Simulation summary

Al3C2N3 (Cm); PBE; density ρ 2.95 g/cc; energy of cohesion 5.59 eV/atom
YSc2UO6 (Pmc21), pH: 7; a Pourbaix diagram (r²SCAN+U, with tabulated energies of ions and oxides); Gibbs free energy relative to the stable Pourbaix phases at 1.23 V and pH 7 0.51 eV/atom; atomic fraction lost to dissolution or gas evolution at pH 7 and 1.23 V (excluding O and H) 0.0 %; volume of oxygen-bearing solid decomposition products relative to the original volume at 1.23 V and pH 7 1.1
K2FeVS4 (P4222); r2SCAN; density ρ 2.67 g/cc; energy of cohesion 4.07 eV/atom
WFeCl6 (C2/c); r²SCAN+U+rVV10; volume per atom 24.2 Å3/atom
CoNiNa2O4 (P-1); r2SCAN (remark: the magnetic order is undecided); max. atomic moment 0.88 Bohr magnetons; saturation magnetization 0.00 T; E(lowest non-FM order) − E(FM) -0.7 meV per magnetic atom
MoO2H (R3m); r²SCAN+U; density ρ 5.10 g/cc; energy above the lowest-energy combination of other phases -12 meV per atom
Hf3Ge2 (P4/mbm); r2SCAN; bulk modulus B_0 143 GPa
MnCuS2 (Pna2_1); r2SCAN; formation energy -0.68 eV/atom
VNbSi (Pnma); r2SCAN; formation energy -0.71 eV/atom
Cu2BI5 (C2); HSE06; computed smallest direct band-gap energy E_g,dir 3.27 eV
BeKF3 (P2_1); HSE06; computed E_g 9.75 eV
KNi2SbTe2 (P63/mmc); r2SCAN; volume per atom 23.6 Å3/atom
Fe2OI2 (I4/mmm); r2SCAN; transport spin polarization for the optimal current direction 0.0 %; maximum altermagnetic splitting ΔE_max 0.00 eV; average AM spin splitting 0.000 eV; energy by which the lowest altermagnetic ordering is favored over its best non-AM competitor -18.5 meV per magnetic atom
CoKRbO3 (Ama2), element: Co; PBEsol+U+V (U and V by linear response); largest atomic magnetic moment from PBEsol+U+V 2.78 Bohr magnetons
PbLi2F6 (P321); HSEsol; formation energy -2.48 eV/atom
CdAu3 (Pm-3n), spin-unpolarized; r2SCAN; formation energy -0.06 eV/atom